Crystal; Space group; Case; Theory; Remark; Result; measured
Ag2AlF5; P4/mmm; -; DFT (PBE); doubtful: the cell is unstable against strain in DFT; "arithmetic mean of the Voigt and Reuss shear moduli 11.71 GPa; VRH Young's modulus 32.36 GPa; stiffness matrix element C11 76.32 GPa; stiffness matrix element C12 9.26 GPa; stiffness matrix element C13 31.44 GPa; stiffness matrix element C33 146.2 GPa"; -
ZrPtSe2Te2; Pm; sheet, 1 layer; PBE+D3(BJ); -; cleaving energy 0.59 J m⁻²; -
SnGe2O6; C2/c; (001) surface, 10.6 Å film; DFT-LDA; doubtful: it includes the strain energy of another functional's geometry; γ_surf 1.51 J m⁻²; -
graphite (C); P63/mmc; neutral C vacancy (site 2 of 2), 48-atom cell; r²SCAN+rVV10; -; calculated energy gap between occupied and unoccupied states 0.000 eV; -
Ru2CoNi3Al6(010) surface; Cmmm; 12.5 Å thick layer; DFT (PBEsol); -; near-Fermi-level density of states (DOS, window half-width ≈ 0.2 eV) 0.447 states/eV per atom; -
NaCl-type KH(001) surface; -; 22.4 Å thick layer; revPBE; doubtful: it includes the strain energy of another functional's geometry; γ_surf 0.08 J m⁻²; -
InSe; R3m; sheet, 1 layer; DFT-LDA; -; electron affinity 4.46 eV; InSe (layered, R3m): electron affinity = 4.45 eV (few layers)
B1 NaH; -; -; DFT (PBEsol); -; atomic volume 13.8 Å³/atom; volume = 14.53 Å³/atom (diffraction)
Sn3Ge3N8; R-3m; -; DFT (PBEsol); -; "calculated largest energy gap near the Fermi level 0.504 eV; calculated energy gap between occupied and unoccupied states 0.504 eV"; -
BiSbSeTe2; R3m; two-dimensional (2D) nanosheet, 3 ML; DFT-LDA; doubtful; electron affinity 4.85 eV; -
Ta2NbGe4Si2; -; (001) film, about 13 Å thick (on the ordered crystal's own axes); DFT (PBEsol); -; near-Fermi-level density of states (DOS, window half-width ≈ 0.2 eV) 0.679 states/eV per atom; -
Ti3NbSi8; Amm2; -; DFT (r2SCAN); -; near-Fermi-level density of states (DOS, window half-width ≈ 0.4 eV) 0.299 states/eV per atom; -
TaWMoN3; P3m1; bismuth-on-tantalum substitution, on 1 of 4 sublattice sites; DFT (PBEsol); -; near-Fermi-level density of states (DOS, window half-width ≈ 0.4 eV) 0.470 states/eV per atom; -
Zr3HfSe8; -; sheet; DFT (r2SCAN); doubtful; ionization energy 6.22 eV; -
Ru2Ni(11-20) surface; P-3m1; 6.6 Å thick layer; DFT (PBE); doubtful: it includes the strain energy of another functional's geometry; γ_surf 2.49 J m⁻²; -
BiCu; P6_3/mmc; -; DFT (r2SCAN); -; "near-Fermi-level density of states (DOS, window half-width ≈ 0.2 eV) 0.393 states/eV per atom; mean carrier speed at the Fermi energy 8.788 10⁵ m/s"; -